Calculated properties

[HSE06 hybrid DFT] CaSrBa2NaB3N6 in C2/m, monoclinic: calculated band gap = 3.41 eV
[r²SCAN+rVV10] Mg8Sr3BaN8 in P2/m, monoclinic: calculated band gap = 1.99 eV
[PBE0] ScY3O6 in R-3, rhombohedral: calculated band gap = 6.95 eV
[HSE06 hybrid DFT] SnCaN2 in Pna21, orthorhombic: calculated band gap = 2.53 eV [measured: SnCaN2 (R-3m): band gap 2.3 eV (UV-vis diffuse reflectance)]
[G0W0 with spin-orbit coupling] Ba4ZrAs4 in P42/nmc: calculated band gap = 1.61 eV
[r2SCAN meta-GGA] L21 InTiPd2: calculated band gap = 0.00 eV
[r2SCAN meta-GGA] PbO in P4/nmm, tetragonal: calculated band gap = 1.84 eV [measured: band gap 1.9 eV (tetragonal, indirect)]
[HSEsol] Cd8Ag15Ge8BCSe31 in P1, triclinic: calculated band gap = 0.82 eV
[HSE06 hybrid DFT] BPH in R3m, rhombohedral: calculated band gap = 2.78 eV
[HSE06 hybrid DFT] ε-GaSe: calculated band gap = 1.85 eV [measured: band gap 2.03 eV (300 K, quoted from Bube 1960)]
[r²SCAN+rVV10] BiSnCo3 in Pnma, orthorhombic: calculated band gap = 0.00 eV
[HSE06 hybrid DFT] BeCN2 in P-3c1, trigonal: calculated band gap = 3.46 eV
[DFT (PBEsol)] Ti8Sc11Sb8Te3 in I4/mmm, tetragonal: calculated band gap = 0.00 eV
[r2SCAN meta-GGA] ScWN3 in C2/c: calculated band gap = 2.21 eV
[r2SCAN meta-GGA] PtNi2 in I4/mmm, tetragonal: calculated band gap = 0.00 eV
[HSE06 hybrid DFT] RuSn16Zr6InO48 in P-31m, trigonal: calculated band gap = 2.42 eV
[HSE06+D3] ScClF2 in Cmcm, orthorhombic: calculated band gap = 5.93 eV
[HSE06 hybrid DFT] Al2Mg2O5 in C2/m, monoclinic: calculated band gap = 6.04 eV
[HSE06+D3] ZnMgCaCs3As3 in Aem2, orthorhombic: calculated band gap = 1.69 eV
[HSE06+D3] Ge2As2S6ClF in P-1, triclinic: calculated band gap = 3.33 eV
[DD-r²SCANH with spin-orbit coupling] Cs2Rb2PdTe2Cl2 in Cmmm: calculated band gap = 1.62 eV
[HSE06 hybrid DFT] Nb4Sn3O16 in C2, monoclinic: calculated band gap = 4.50 eV
[G0W0 with spin-orbit coupling] Sb2TeSe2 in R3m: calculated band gap = 0.28 eV
[DD-r²SCANH with spin-orbit coupling] Al4MgCaSr4N8 in C2, monoclinic: calculated band gap = 3.92 eV